{"compound": "Gd2Ru2Al", "space_group": "Cmce", "method": "r²SCAN", "average volume per atom [Å³/atom]": 20.4}
{"compound": "zirconium vanadium germanide ZrVGe", "space_group": "#139", "method": "r2SCAN+rVV10", "average volume per atom [Å³/atom]": 17.0}
{"compound": "Eu₃O₄Br", "space_group": "#123", "method": "r²SCAN", "average volume per atom [Å³/atom]": 17.9}
{"compound": "sodium barium oxide Na₈BaO₅", "space_group": "#164", "method": "r²SCAN", "average volume per atom [Å³/atom]": 14.9}
{"compound": "barium zinc oxide BaZn₄O₅", "space_group": "#65", "method": "r²SCAN", "average volume per atom [Å³/atom]": 12.5}
{"compound": "La₂TeBr₂", "space_group": "#166", "method": "r2SCAN+rVV10", "average volume per atom [Å³/atom]": 34.3}
{"compound": "Pr-Th-Pt compound Pr₂ThPt₂", "space_group": "#148", "method": "r²SCAN", "average volume per atom [Å³/atom]": 26.9}
{"compound": "CaAlB₃O₇", "space_group": "#67", "measured": "volume = 8.51 Å³/atom (diffraction)", "method": "r²SCAN", "average volume per atom [Å³/atom]": 8.5}